Task: estimate the vdW-DF-cx result for Al3In2NiY3 [P-62m, #189].
Answer: calculated band-gap energy 0.00 eV

Q: What does hybrid DFT (HSE06) give for SnC5Si2 [Amm2]?
A: The calculated band-gap energy is 0.00 eV.

Task: estimate the DFT (r2SCAN) result for RuFrF6 [R-3, #148].
Answer: calculated band-gap energy 2.13 eV

Task: estimate the hybrid DFT (HSE06) result for NbLi3O4 [I4/mmm, #139] (+1.5% biaxial strain parallel to (110), zero out-of-plane strain).
Answer: calculated band-gap energy 2.69 eV

Task: estimate the v2-sregTM result for CaMo2O4 [Cmcm].
Answer: calculated band-gap energy 0.00 eV

Task: estimate the DFT (r2SCAN) result for TaPt2 [Cmcm] (-1.5% uniaxial strain along [100]).
Answer: calculated band-gap energy 0.00 eV

Task: estimate the GW (G0W0 from PBEsol) result for half-Heusler FeVSb (+1.5% uniaxial deformation along [001], cell otherwise fixed).
Answer: calculated band-gap energy 0.41 eV

Q: What does hybrid DFT (HSE06) give for InB3N4 [Cm, #8] (under biaxial strain of +0.5% in the (001) plane)?
A: The calculated band-gap energy is 1.96 eV.

Experiment gives ZrAs (P63/mmc) a band gap of 0 eV (metallic, no gap).
Task: estimate the HSE03+SOC result for ZrAs [P6_3mc, #186].
Answer: calculated band-gap energy 0.00 eV

Task: estimate the hybrid DFT (HSE06) result for VRuIrPt [Pmmm] (on the lattice of VFeIrPt).
Answer: calculated band-gap energy 0.00 eV

Task: estimate the SG4 result for GaZr2Mg [P4/mmm, #123].
Answer: calculated band-gap energy 0.00 eV

Q: What does WC give for MoTa4 [I4/m, #87]?
A: The calculated band-gap energy is 0.00 eV.